{"compound": "V₄HfS₅Se₅", "space_group": "P3m1", "system": "at 2 GPa", "method": "vdW-DF-cx", "DOS within ~0.4 eV of EF [states/eV per atom]": 0.620, "spin polarization near the Fermi level [%]": 12.81, "maximum site-projected spin moment [μ_B]": 0.708}
{"compound": "tetragonal Ruddlesden-Popper Sr3Hf2O7", "space_group": "I4/mmm", "system": "at 5 GPa", "method": "PBE", "volume per atom [A^3/atom]": 14.4}
{"compound": "TaCrCN", "space_group": "R3m", "method": "SevenNet-l3i5 (machine-learned potential)", "ΔEf [eV atom⁻¹]": -0.45}
{"compound": "yttrium scandium indium nitride (YSc₂In₂N₅)", "space_group": "C2/m", "method": "PBEsol", "length of lattice vector a [Å]": 10.68, "unit-cell edge length b [Å]": 3.288, "lattice constant c [Å]": 8.024, "crystal density [g cm⁻³]": 6.437, "mean nearest-neighbour distance [Å]": 2.263}
{"compound": "Ti2PdCoSi4", "space_group": "Pm", "system": "at 3 GPa", "method": "r2SCAN", "DOS within ~0.2 eV of EF [states/eV per atom]": 0.457}
{"compound": "ilmenite-type MgGeO₃", "space_group": "R3̄", "system": "on the lattice of MgTiO3", "experiment": "MgGeO3 (R-3): bulk modulus 180 GPa (single crystal, high-pressure single-crystal X-ray diffraction)", "method": "PET-OMat-S (machine-learned potential)", "B0 [GPa]": 132}
{"compound": "zinc telluride (ZnTe)", "space_group": "F4̄3m", "system": "-0.5% biaxial strain in the (001) plane", "experiment": "unstrained ZnTe (F-43m): volume 28.22 Å³/atom (diffraction)", "method": "LAK", "volume per atom [A^3/atom]": 30.1}
{"compound": "ZrO2", "space_group": "P42/nmc", "system": "+1.5% biaxial strain in the (001) plane", "method": "PBE", "remark": "doubtful", "lowest zone-center optical phonon frequency (negative if imaginary) [cm-1]": 29.91}